First-principles data

Compound, Space group, Case, measured, Method, Result
double perovskite Sr2CoReO6, -, -, "a = 5.563, c = 7.952 Å (diffraction)", GGA-PBE, cell length a 5.584 Å; length of lattice vector c 8.011 Å
Ga2AlAsSb2, C2, "Se incorporated on the Sb sublattice (SeSb) (next to 4 Ga), 1 in 10", -, r²SCAN, cell length a 5.984 Å; unit-cell edge length b 17.97 Å; length of lattice vector c 4.222 Å; average distance from the impurity site to the 4 nearest atoms 2.595 Å; volume change per atom -0.148 %
ZrB2, -, "(11-20) film, about 8 Å thick", -, GGA-PBEsol, cell length a 3.505 Å; unit-cell edge length b 5.466 Å; average distance from each atom to its closest neighbor 2.002 Å; thickness t measured between outermost atomic centres 6.441 Å
Si7C, Cm, -, -, GGA-PBEsol, cell length a 13.60 Å; unit-cell edge length b 3.625 Å; length of lattice vector c 6.295 Å